In the lab, VMn (Pm-3m) shows a = 2.904 Å (powder, X-ray Debye-Scherrer). When VMn in Pm-3m is calculated with PBEsol, the lattice constant a is 2.837 Å, the density is 7.698 g/cm³, the mean distance to the nearest neighbour is 2.457 Å, the shortest distance from V to its first shell of neighbours is 2.457 Å and the longest distance from V to its first shell of neighbours is 2.457 Å.

We ran PBEsol on In2GaSb3 in Imm2 (uniaxial strain ∥ [010]: +0.8%) and found that its lattice constant a is 4.501 Å, its lattice constant b is 13.61 Å, its lattice constant c is 6.343 Å, its density is 5.680 g/cm³, its mean distance to the nearest neighbour is 2.707 Å and its shortest distance from Sb to its first shell of neighbours is 2.653 Å.